According to PET-OMAD-S (machine-learned potential), GeO8Sn3 in #115 has an average volume per atom of 13 A^3/atom.
At the GGA-PBEsol level, wurtzite cadmium(II) sulfide in #186 (uniaxial strain ε = +0.5% along [1-100]) shows an average volume per atom of 25 A^3/atom. In experiments on unstrained CdS (P63mc), the volume is 25.12 Å³/atom (diffraction).
At the HISS level, Bi2Se2Te in #139 shows an average volume per atom of 30 A^3/atom. Experimentally, Bi2Se2Te (R-3m) has a volume of 29.43 Å³/atom (diffraction).
According to r²SCAN, rutile vanadium dioxide in #136 (-0.75% biaxial strain parallel to (110)) has an average volume per atom of 10 A^3/atom. Experimentally, unstrained VO2 (P42/mnm) has a volume of 9.77 Å³/atom (diffraction).
According to LDA, BrCs4H3 in #47 has an average volume per atom of 34 A^3/atom.
According to GGA-PBEsol, Sc4S3O4 in Amm2 has an average volume per atom of 14 A^3/atom.
According to HSE06, ZrTiGeSi3 in C2 has an average volume per atom of 16 A^3/atom.
According to BEEF-vdW, Hf2PbSiO8 in Cmm2 has an average volume per atom of 12 A^3/atom.
At the r²SCAN level, CuS7Y3Zr in #186 shows an average volume per atom of 22 A^3/atom.
According to LDA, WRh2Al in P4/mmm has an average volume per atom of 13 A^3/atom.
According to GGA-PBEsol, Be3Hg2ZnS6 in P3m1 (-1.2% biaxial strain in the (0001) plane) has an average volume per atom of 18 A^3/atom.
According to r2SCAN+SOC, AgAuBaMg2 in #107 has an average volume per atom of 26 A^3/atom.
According to PBEsol+D3(BJ)-ATM+SOC, FIrS in #156 (external pressure of 4 GPa) has an average volume per atom of 14 A^3/atom.
At the GGA-PBEsol level, Ag3Al5 in #10 shows an average volume per atom of 16 A^3/atom.
At the PET-OMat-S (machine-learned potential) level, AlBiO6Zn2 in #146 (-2% biaxial strain parallel to (11-20)) shows an average volume per atom of 11 A^3/atom.
At the SevenNet-0 (machine-learned potential) level, FeP2RhSr in #119 shows an average volume per atom of 18 A^3/atom.
According to r²SCAN, NiCu3 in Pm-3m has an average volume per atom of 11 A^3/atom.
At the GGA-PBEsol level, delafossite CuO2Rh shows an average volume per atom of 12 A^3/atom. As measured, CuO2Rh (R-3m) has a volume of 11.71 Å³/atom (diffraction).
At the r2SCAN+D4 level, In3Al2AsSb4 in R3m (-1.5% biaxial strain in the (0001) plane) shows an average volume per atom of 30 A^3/atom.
At the optB88-vdW level, S4Se2Sn2Zr in #156 (uniaxial strain ε = +1.5% along [11-20]) shows an average volume per atom of 25 A^3/atom.
According to GGA-PBEsol, sodium cadmium phosphate in #82 has an average volume per atom of 15 A^3/atom. When NaCdPO4 (Pna21) is measured, the volume is 12.71 Å³/atom (diffraction).
According to HSE06, TaNb2W3 in P4/mmm has an average volume per atom of 17 A^3/atom.
At the HSE06+D3(BJ) level, bromine in #14 shows an average volume per atom of 32 A^3/atom. Experimentally, Br (Cmce) has a volume of 32.25 Å³/atom (80 K, diffraction).
According to LDA, Al2O9Sr3Zr in #164 has an average volume per atom of 12 A^3/atom.